Computed values

1. RhFe$_{7}$ (Fm-3m, no. 225), same cell size and shape as RhNi$_{7}$: DFT (r2SCAN) calculated E$_{g}$ 0.00 eV
2. MnPtNi$_{2}$ (P4/mmm, no. 123): DFT (PBEsol) (remark: without LO-TO splitting) highest optical phonon frequency at Γ 265 1/cm
3. molybdenum mononitride (Pm-3m, no. 221): MS2 volume per atom 11.4 A^3/atom; vs experiment: MoN (P63mc): volume 10.01 Å³/atom (diffraction)
4. germanium monoselenide (Pmma, no. 51), same cell size and shape as GeS: r²SCAN+D3(BJ) R(589 nm) 22.86 %, refractive index at 589 nm 2.801, optical constant k at λ = 589 nm 0.277, refractive index at 193 nm 1.894, optical constant k at λ = 193 nm 2.301; vs experiment: unstrained GeSe (Pnma): refractive index 4.25 (at 589 nm)
5. Sc$_{3}$IrRhGe (I4/mmm, no. 139): DFT (r2SCAN) density of states N(E) averaged over approximately E$_{F}$ ± 0.4 eV 0.368 states/eV per atom
6. Hf6ScGaN (P3m1): DFT (PBEsol) lowest optical-branch frequency at the BZ center (negative for an imaginary mode) 42.14 1/cm
7. Fe$_{3}$CoPt$_{2}$ (C2/m, no. 12): SevenNet-0 (machine-learned potential) polycrystalline shear modulus in the Voigt-Reuss-Hill approximation 45.47 GPa, Young's modulus (Voigt–Reuss–Hill average) 119.9 GPa, polycrystalline Poisson's ratio ν (Hill average) 0.319, aggregate compressional wave velocity V$_{P}$ 3.595 km/s, shear sound speed (polycrystalline) 1.855 km/s, Debye temperature Θ$_{D}$ from the average sound velocity 263.6 K
8. BaPbSc$_{4}$O$_{8}$ (F-43m, no. 216): DFT-LDA calculated smallest direct gap 2.913 eV
9. Ag$_{2}$SiSe$_{3}$ (Cc, no. 9), at 3 GPa: hybrid DFT (HSE06) calculated E$_{g}$ 2.11 eV
10. Tl$_{2}$VSCl$_{5}$ (I4mm, no. 107): hybrid DFT (HSE06) calculated E$_{g}$ 1.98 eV
11. Ag$_{2}$LiSbSe$_{4}$ (I-42m, no. 121): hybrid DFT (HSE06) volume per atom 27.4 A^3/atom
12. CuAuBi$_{2}$Te$_{6}$ (Cm, no. 8), uniaxial strain ∥ [001]: +0.8%: hybrid DFT (HSE06) calculated E$_{g}$ 0.58 eV
13. Pb$_{2}$SnTiO$_{6}$ (Fm-3m, no. 225), (001)-plane biaxial strain: +0.75%: SevenNet-l3i5 (machine-learned potential) volume per atom 13.4 A^3/atom
14. niobium metal (Im-3m, no. 229): sX-LDA calculated E$_{g}$ 0.00 eV; vs experiment: band gap 0 eV (a metal, no gap)
15. CeYAg4In2 (P4/mmm): DFT (PBEsol) unit cell dimension a 4.901 Å, length of lattice vector c 6.959 Å, volumetric mass density 8.840 g cm⁻³, average nearest-neighbor distance 2.992 Å
16. Pt$_{2}$Cu$_{7}$ (P-31m, no. 162): DFT (PBEsol) lowest optical-branch frequency at the BZ center (negative for an imaginary mode) 83.38 1/cm